Simulation summary

compound & symmetry & system & functional & remark & result & experiment \\
\hline
cubic Ba2TiPbO6 & Fm-3m & - & DFT (PBEsol) & - & lattice constant a 8.257 Å & - \\
trigonal Cd4SSe2Te & P3m1 & In dopant on a Cd site (next to 1 S and 3 Se), sublattice concentration 1/16 & DFT (PBEsol) & - & lattice constant a 4.353 Å; lattice constant c 14.19 Å; mean distance from the doped site to its 4 nearest neighbours 2.636 Å; change in volume per atom 1.157 % & - \\
InTe & - & sheet & DFT (PBE) & - & lattice constant a 4.383 Å; height between the outermost atoms 5.594 Å & - \\
PbSe & Cmcm & - & rev-vdW-DF2 & - & lattice constant a 4.282 Å; lattice constant b 11.99 Å; lattice constant c 4.473 Å; density 8.280 g/cm³; mean distance to the nearest neighbour 2.846 Å; mean spacing of the layers 5.994 Å & PbSe (cubic, Fm-3m): density = 8.15 g/cm³ \\
trigonal In2GaSbAs2 & P3m1 & - & DFT (PBE) & - & lattice constant a 4.378 Å; lattice constant c 10.71 Å & - \\
tetragonal La2Sb & I4/mmm & - & DFT (PBE) & - & lattice constant a 4.665 Å; lattice constant c 18.22 Å; density 6.691 g/cm³; mean distance to the nearest neighbour 3.326 Å; shortest distance between two atoms 3.299 Å & a = 4.626, c = 18.06 Å (powder, 298 K, X-ray diffraction), density = 6.87 g/cm³ (298 K, X-ray density) \\
orthorhombic Si2GeSn & Pmm2 & Ga dopant on a Si site (next to 2 Si and 2 Sn), -2.4% (001) epitaxial strain ({001} in tetragonal indexing), dopant fraction 1/16 & DFT (PBE) & - & lattice constant a 3.997 Å; lattice constant b 4.023 Å; lattice constant c 5.996 Å; mean distance from the doped site to its 4 nearest neighbours 2.507 Å; change in volume per atom 0.441 % & - \\
rhombohedral RbLuF4 & R-3m & - & DFT (PBEsol) & - & lattice constant a 3.893 Å; lattice constant c 21.74 Å & - \\
rhombohedral MgSnN2 & R3m & C dopant on a N site (next to 3 Mg and 1 Sn), sublattice concentration 1/14 & DFT (PBEsol) & - & lattice constant a 3.411 Å; lattice constant c 16.93 Å; mean distance from the doped site to its 4 nearest neighbours 2.141 Å; change in volume per atom 1.063 % & - \\
monoclinic NbWS4 & Cm & - & PBE+D3(BJ) & - & lattice constant a 11.92 Å; lattice constant b 3.230 Å; lattice constant c 5.611 Å; density 6.308 g/cm³; mean distance to the nearest neighbour 2.417 Å; β of the conventional cell 99.19 ° & - \\
Ge3Si & R-3m & - & DFT (PBEsol) & - & lattice constant a 3.975 Å; lattice constant c 38.92 Å & - \\
orthorhombic TiSiO4 & Pnc2 & - & DFT (PBE) & - & lattice constant a 4.757 Å; lattice constant b 4.405 Å; lattice constant c 5.226 Å & - \\
trigonal TiTaAlC & P-3m1 & Hf dopant on a Ti site, sublattice concentration 1/8 & r2SCAN meta-GGA & - & lattice constant a 3.081 Å; lattice constant c 13.88 Å; mean distance from the doped site to its 3 nearest neighbours 2.204 Å; change in volume per atom 1.153 % & - \\
trigonal Pt4S2Se3Te3 & P3m1 & - & PBE+D3(BJ) & - & lattice constant a 3.839 Å; lattice constant c 19.30 Å & - \\
rhombohedral Ge7Si & R3 & Sb dopant on a Ge site (site 2 of 3), 7.14% Sb-doped & DFT (PBEsol) & - & lattice constant a 9.872 Å; lattice constant c 6.033 Å; mean distance from the doped site to its 4 nearest neighbours 2.665 Å; change in volume per atom 3.231 % & - \\
trigonal InGa3Se4 & P3m1 & - & PBE+D3(BJ) & - & lattice constant a 3.837 Å; lattice constant c 16.09 Å & - \\
rhombohedral LiOsO3 & R-3c & - & DFT (PBE) & - & lattice constant a 5.147 Å; lattice constant c 13.22 Å; density 8.054 g/cm³; mean distance to the nearest neighbour 1.926 Å; mean distance from Li to its 3 nearest neighbours 1.917 Å & a = 5.07, c = 13.224 Å (centrosymmetric R-3c, 300 K, neutron diffraction) \\
tetragonal Ag3Al4 & I4/mmm & Cu dopant on an Ag site (next to 12 Ag), sublattice concentration 1/15 & r2SCAN meta-GGA & - & lattice constant a 2.850 Å; lattice constant c 28.07 Å; mean distance from the doped site to its 12 nearest neighbours 2.858 Å; change in volume per atom -0.993 % & - \\
S phase (MgCuAl2) & - & - & r2SCAN meta-GGA & - & lattice constant a 3.982 Å; lattice constant b 9.238 Å; lattice constant c 7.052 Å & a = 4.012, b = 9.265, c = 7.124 Å (diffraction, on the paper's own axes) \\
hexagonal HfMoN2 & P-6m2 & - & DFT (PBEsol) & - & lattice constant a 3.610 Å; lattice constant c 4.384 Å & - \\
tetragonal Sr2HfRuO6 & I4/m & Cl dopant on an O site (6-fold site), 16.7% Cl-doped & DFT (PBEsol) & - & lattice constant a 5.632 Å; lattice constant c 9.364 Å; mean distance from the doped site to its 2 nearest neighbours 2.627 Å; change in volume per atom 17.16 % & - \\
Se5S & P1 & Sb substituting for Se (site 2 of 5), 10% Sb & rev-vdW-DF2 & doubtful & lattice constant a 4.079 Å & - \\
paratellurite (TeO2) & - & - & DFT (PBEsol) & - & lattice constant a 4.821 Å; lattice constant c 7.446 Å & a = 4.796, c = 7.626 Å (paratellurite, single crystal) \\
MgCdZnO3 & Cm & - & DFT (PBE) & - & lattice constant a 12.27 Å; lattice constant b 3.392 Å; lattice constant c 8.154 Å & - \\